DFT results

Q: What does r2SCAN+D3(BJ)-ATM give for C8H10O4 [P21]?
A: The volume is 8.4 Å³ per atom.
In experiments on it, the volume is 8.64 Å³/atom (291 K, diffraction).

Task: estimate the HSE06 result for chalcopyrite ZnSiAs2 [I-42d] (+2.4% uniaxial strain along [001]).
Answer: mean transverse strain -0.737 %

Task: estimate the r2SCAN+D3(BJ) result for monoclinic SO3 [P21/c, monoclinic] (-2% uniaxial strain along [001]).
Answer: hole mass (harmonic mean over directions) 3.169 m_e, energy relative to the unstrained cell 0.888 meV/atom and uniaxial stress, positive in tension -0.581 GPa

Task: estimate the r2SCAN result for trigonal Ta2Pt3 [P3m1, trigonal] (at 12 GPa).
Answer: lattice constant a 2.811 Å, lattice constant c 22.85 Å, density 20.12 g/cm³, mean distance to the nearest neighbour 2.734 Å and mean distance from the Ta site to its 12 nearest neighbours 2.811 Å

Q: What does PBEsol give for tetragonal TiAg8 [I4/mmm, tetragonal]?
A: The volume is 16.7 Å³ per atom.

Task: estimate the PBEsol result for rhombohedral RbCuF6 [R-3, rhombohedral] (remark: without LO-TO splitting).
Answer: highest zone-center phonon frequency 635 cm⁻¹

Task: estimate the r2SCAN result for monoclinic AgGaSe2O8 [C2/m, monoclinic] (+3.6% uniaxial strain along [001]).
Answer: energy relative to the unstrained cell 1.690 meV/atom and uniaxial stress, positive in tension 1.420 GPa

Q: What does PBEsol give for tetragonal Rb3TcO4 [I-42m, tetragonal] (+1% uniaxial strain along [100]) (remark: doubtful)?
A: The hole mass (harmonic mean over directions) is 4.866 m_e.

Q: What does PBEsol give for hexagonal Ta4Al23 [P63/mmc, hexagonal] (on the lattice of V4Al23)?
A: The lowest optical phonon at the zone centre (negative if imaginary) is 61.36 cm⁻¹.

Q: What does HSE03+SOC give for tetragonal La3AuN3 [P4/mmm, tetragonal] (+0.75% uniaxial strain along [100])?
A: The computed band gap is 0.00 eV.

Task: estimate the r2SCAN result for rhombohedral Cu2Cr3TaS8 [R-3m, rhombohedral] (remark: not the ground state).
Answer: volume 17.6 Å³ per atom

Q: What does r2SCAN+D3(BJ) give for C6H8Ga2O4 [P-1]?
A: The lowest optical phonon at the zone centre (negative if imaginary) is 86.26 cm⁻¹, the mean electronic relative permittivity is 3.001 and the long-wavelength refractive index (mean over directions) is 1.732.

Q: What does PBEsol+DMFT give for monoclinic Co4PdPt3 [Cm, monoclinic] (+2.25% shear strain between [100] and [010])?
A: The largest lasting moment of a d shell in the paramagnet is 1.435 μB, the largest instantaneous moment of a d shell is 1.841 μB and the mass enhancement of the quasiparticles is 3.005.

Task: estimate the LDA result for Mn3Pt [Pm-3m] (spins 120° order) (remark: doubtful: it includes the strain energy of another functional's geometry).
Answer: energy relative to the parallel start -105.1 meV per Mn atom

Q: What does HSE06 give for rhombohedral W3VCrN5 [R3m, rhombohedral] (at 4.5 GPa) (remark: not the ground state)?
A: The net magnetic moment is 0.49 μB per atom.

Task: estimate the EAM (force field) result for D019 MoCo3 [P63/mmc].
Answer: volume 12.2 Å³ per atom
Experiment gives MoCo3 (P63/mmc) a volume of 11.69 Å³/atom (diffraction).